First-principles data

| formula | space group | case | experiment | method | remark | result |
|---|---|---|---|---|---|---|
| fluorite-type nickel disilicide | - | Mn(Ni), 1 in 8 | - | GGA-PBE | - | substitutional energy -0.2 eV |
| hafnium germanate (HfGeO₄) | Cmmm | - | HfGeO4 (I41/a): bulk modulus = 242 GPa (high-pressure angle-dispersive powder X-ray diffraction) | GGA-PBE | - | B0 205 GPa |
| TiSi | Cmmm | Ni substituting for Si, 1 in 16 | - | r²SCAN | - | N(E) within ~0.4 eV of EF 0.566 states/eV per atom |
| In3Al2AsP4 | P1 | - | - | GGA-PBE | - | lattice constant a 4.110 Å; unit-cell parameter b 5.815 Å; c lattice constant 10.87 Å |
| Al₂PAs | R3m | (112̄0) facet, 9.9 Å film | - | PBE0@PBE | - | CBM depth below vacuum 4.2 eV |
| MoSSe | P3̄m1 | two-dimensional crystal, 2 layers | - | PBE0@PBE | - | CBM depth below vacuum 3.1 eV |
| CdZn₂Te₃ | P3m1 | In(Zn) (site 1 of 2), 1 in 8 | - | GGA-PBE | doubtful: the moment doesn't fit the electron count, so bands are partly filled on this k-mesh | total magnetic moment per cell 0.556 Bohr magnetons; maximum local spin moment 0.104 Bohr magnetons |
| hexagonal trisodium phosphide | - | (0001) facet, 17.5 Å film | - | GGA-PBEsol | - | CBM depth below vacuum 2.2 eV |
| Mn₃Sn | P6₃/mmc | - | - | vdW-DF-C09 | - | magnetization M 1.2 μB/atom |
| Sr₂HfTiO₆ | P4/mmm | - | - | GGA-PBEsol | - | formation energy -3.3 eV per atom |
| In₃P₂As | P3m1 | (112̄0) facet, 6.2 Å film | - | DFT-LDA | - | mean NN distance 2.525 Å; slab thickness between the outermost nuclei 4.805 Å; closest atom–atom distance 2.491 Å |
| beta-InSe | P63/mmc | sheet, 2 layers | bulk InSe (P63/mmc): band gap = 1.28 eV | HSE06@PBE | - | calculated Eg (direct) 1.754 eV |
| WMoTe₄ | Pmma | two-dimensional crystal, 1 layer | - | rev-vdW-DF2 | - | mh* (harmonic average over directions) 0.552 m0 |
| KLiTe | P4/nmm | under -1% of biaxial strain in the (001) plane | unstrained KLiTe (P4/nmm): a = 4.839, c = 7.717 Å (diffraction) | GGA-PBE | - | lattice constant a 4.795 Å; c lattice constant 7.834 Å |
| LiAgCl₂ | P4/mmm | (110) facet, 10.7 Å film | - | GGA-PBEsol | - | E_surf 0.1 J/m2 |
| rock-salt titanium(III) nitride | - | (001) facet, 4.2 Å film | - | LDA (VWN) | - | N(E) within ~0.2 eV of EF 0.568 states/eV per atom |